{"formula": "MoAg", "sg": "Cmmm", "case": "+3% [100] uniaxial strain, lateral dimensions fixed", "xc": "AM05", "N(E) within ~0.2 eV of EF [states/eV per atom]": 0.712, "mean carrier speed at the Fermi energy [10⁵ m/s]": 5.454, "strain energy [meV atom⁻¹]": 10.79, "uniaxial stress (+ tensile, − compressive) [GPa]": 6.641}
{"formula": "Zr2NbCN2", "sg": "Pm", "xc": "MACE-MPA-0 (machine-learned potential)", "bulk modulus K [GPa]": 230}
{"formula": "hexagonal sodium antimonide", "sg": "P6_3/mmc", "case": "(0001) in-plane biaxial strain of -0.75%", "xc": "GGA-PBEsol", "wavenumber of the lowest-lying optical phonon at the Brillouin zone centre (negative if imaginary) [cm^-1]": 45.72}
{"formula": "Pb5SSe4", "sg": "Immm", "case": "+3.6% uniaxial strain along [001]", "xc": "r²SCAN", "harmonic mean of the directional hole effective masses [m_e]": 0.145, "strain energy [meV atom⁻¹]": 6.689, "uniaxial stress (+ tensile, − compressive) [GPa]": 2.087}
{"formula": "ZrSnSe4", "sg": "P-3m1", "case": "(0001) in-plane biaxial strain of -1%", "xc": "r²SCAN+D3(BJ)", "a [Å]": 3.767, "unit-cell parameter c [Å]": 12.46, "calculated density [g/cm^3]": 5.700, "average distance from each atom to its closest neighbor [Å]": 2.691, "min. Se–1NN distance [Å]": 2.686, "longest Se bond length in the first coordination shell [Å]": 2.696}
{"formula": "Pb2HfSnO6", "sg": "P4/mmm", "xc": "r²SCANh", "calculated band gap Eg [eV]": 3.7}
{"formula": "Ag2InSn", "sg": "Cmmm", "case": "+2% biaxial strain in the (010) plane", "xc": "GGA-PBE", "remark": "doubtful", "N(E) within ~0.2 eV of EF [states/eV per atom]": 0.355}
{"formula": "ordered Mg0.5Zn0.5O", "sg": "P3m1", "xc": "MACE-MPA-0 (machine-learned potential)", "G_Hill [GPa]": 43.37, "VRH Young's modulus [GPa]": 116.7, "ΔE (vs. Pmn21 phase) [meV atom⁻¹]": 0.27}
{"formula": "MnPtAgGe", "sg": "F-43m", "xc": "GGA-PBE", "net spin moment [μ_B/atom]": 1.0}
{"formula": "Mn5NiO8", "sg": "R-3m", "xc": "GGA-PBE", "remark": "not the ground state; doubtful: the run may have ended in a false, metastable or unconverged electronic or spin state", "N(E) within ~0.4 eV of EF [states/eV per atom]": 0.758, "spin polarization near the Fermi level [%]": 28.10, "maximum local spin moment [μ_B]": 4.202}
{"formula": "NbN", "sg": "Fm-3m", "measured": "volume = 10.47 Å³/atom (diffraction)", "xc": "GGA-PBE", "average volume per atom [Å³/atom]": 11}
{"formula": "K2SnGeCl6", "sg": "Pm", "case": "+1.5% biaxial strain in the (100) plane, other dimensions held", "xc": "HSE06@PBE", "calculated minimum direct energy gap [eV]": 3.960}
{"formula": "Ru3AuAlB7", "sg": "Pm", "xc": "GGA-PBE", "calculated band gap Eg [eV]": 0.0}
{"formula": "HfZrTi2N4", "sg": "R3m", "xc": "GGA-PBE", "a [Å]": 3.128, "unit-cell parameter c [Å]": 30.54, "calculated density [g/cm^3]": 8.115, "average distance from each atom to its closest neighbor [Å]": 2.192, "min. Zr–1NN distance [Å]": 2.265, "longest Zr bond length in the first coordination shell [Å]": 2.293}
{"formula": "Na2TaNbO6", "sg": "R3", "xc": "GGA-PBE", "average volume per atom [Å³/atom]": 12}
{"formula": "Ge2SiN4", "sg": "Cc", "xc": "optB88-vdW", "electron effective mass m* [m_e]": 0.31}